Calculations on LiOsPt (P3m1) with r2SCAN yield a line resistivity at 8 nm linewidth and 300 K (square cross-section, r2SCAN) of 9.4 uOhm cm.
Calculations on Pd3Se4Th (Pm-3n) with r2SCAN yield a bulk modulus of 97 GPa.
Calculations on NiNb2O6 (P42/n) with HSE06, on the structure from r2SCAN+U yield an electronic dielectric constant of 5.07.
With r2SCAN, we obtain for AuInTe4Zn2 (I-4) a net spin moment of 0.00 μB/atom.
With r2SCAN+rVV10, we obtain for the (010) surface of ClGaS (Pmn21) a surface energy γ of 0.12 J/m2.
Calculations on Se3SiY4 (Pm-3m) (spin-orbit: if heavy) with r2SCAN yield a minimum over directions of the phonon-limited resistivity ρ at room temperature (r2SCAN, with SOC correction if any) of 25.70 uOhm cm, a resistivity anisotropy ρ_max/ρ_min (r2SCAN, with any spin-orbit correction) of 1.00, a ρph(77 K) from Ziman's formula (r2SCAN, with any SOC correction) of 4.21 uOhm cm, a relative increase in electron-phonon resistivity with temperature at room temperature in r²SCAN (spin-orbit correction included, if any) of 0.358 % per K, a Drude relaxation time at room temperature of 10.3 fs and a Drude plasma frequency calculated with r2SCAN of 4.30 eV.
With r2SCAN, we obtain for enargite AsCu3S4 a calculated density of 4.52 g/cm³, an energy above the convex hull of competing phases of 24 meV per atom and a cohesion energy of 3.58 eV atom⁻¹. As measured, AsCu3S4 (Pmn21) has a density of 4.37 g/cm³ (orthorhombic, experimental).
With Boltzmann equation in r2SCAN, we obtain for MgO3Pt (R-3) (temperature: 300) a mean κ_lat at room temperature obtained by solving the phonon Boltzmann equation with r2SCAN force constants of 21.13 W/m·K, a r2SCAN BTE phonon thermal conductivity κph in the direction of poorest heat conduction at room temperature of 13.74 W/m·K, a highest-to-lowest directional ratio of lattice thermal conductivity κl at room temperature obtained by solving the BTE with r2SCAN force constants of 1.81, a mean ratio of phonon line width to phonon frequency at room temperature (DFT-BTE, r2SCAN) of 0.84 % and an off-diagonal share of the lattice thermal conductivity at room temperature from r2SCAN Boltzmann transport of 0.98 %.
With DD-r2SCANH with spin-orbit coupling, we obtain for AsNa2SbSe4 (P1) a theoretical VBM–CBM gap of 1.69 eV.
With r2SCAN+D4, we obtain for B3MoW2 (Cmcm) a ΔHf of -0.46 eV atom⁻¹.
With Boltzmann equation in r2SCAN+U, we obtain for FeAl(BO3)2 (R-3) (temperature: 300, grain: 20) (remark: without scattering by spins) a directionally averaged κL at room temperature (BTE, r2SCAN+U) of 21.06 W/m·K, a smallest principal value of the lattice thermal conductivity tensor at room temperature from the Boltzmann transport equation with r²SCAN+U of 18.98 W/m·K, a ratio of κph along the most conductive direction to that along the least conductive (300 K, Boltzmann equation, r²SCAN+U) of 1.16 and an orientationally averaged lattice contribution to the thermal conductivity for a crystallite size of 20 nm at room temperature (DFT+U, r2SCAN functional) of 7.8 W/m·K.
Calculations on the (30-31) surface of Ag3Au2Sb (P-62m) with r2SCAN+rVV10 yield a workfunction of 4.43 eV.
With r2SCAN+rVV10, we obtain for AgBS2 (R3c) a ΔHf of -0.35 eV atom⁻¹.
With r2SCAN, we obtain for C4Hf3Zr (Cmmm) a net spin moment of 0.00 μB/atom.
Calculations on antiperovskite BiCa3N with r2SCAN yield an average volume per atom of 23.3 Å³/atom. When BiCa3N (Pm-3m) is measured, the volume is 23.36 Å³/atom (diffraction).
With HSE06, we obtain for Gd2Ge2O7 (P1) a theoretical VBM–CBM gap of 5.21 eV.
With r2SCAN+U, we obtain for FOV (Pnma) a bulk modulus of 122 GPa.
Calculations on Sc15Ti16N32 (P-4m2) with r2SCAN yield a ΔHf of -2.00 eV atom⁻¹.
Calculations on Co3Zn (Pm-3m) with PBEsol yield a phonon-limited electrical resistivity at room temperature in the lowest-resistivity direction of 8.31 uOhm cm, an average phonon-limited current spin polarization of 90 %, an abs(mean current spin polarization), e–ph scattering only of 90 % and a maximum spin polarization of the phonon-limited current over all directions of 90 %.
Calculations on Ni9O14 (C2/m) (temperature: 300) with Boltzmann equation in r2SCAN+U (remark: without scattering by spins) yield a directionally averaged κL at room temperature (BTE, r2SCAN+U) of 24.48 W/m·K, a lattice thermal conductivity along the least conductive direction at room temperature (r2SCAN+U) of 5.58 W/m·K and a lattice thermal conductivity anisotropy κ_max/κ_min at room temperature (r2SCAN+U) of 8.5.
Calculations on GaS (R3m) with TASK yield a theoretical VBM–CBM gap of 2.82 eV. Experiment gives GaS (3-layer polytype, R3m) a band gap of 2.53 eV (nanostructure, optical).
With r2SCAN, we obtain for Co5Be3GeSi (R3m) a bulk modulus of 232 GPa.
With PBE0, we obtain for O3W (Cc) a net spin moment of 0.00 μB/atom.
Calculations on Cs3KO (P63/mmc) with r2SCAN yield a calculated density of 2.70 g/cm³, an energy above the convex hull of competing phases of 137 meV per atom and a cohesion energy of 1.72 eV atom⁻¹.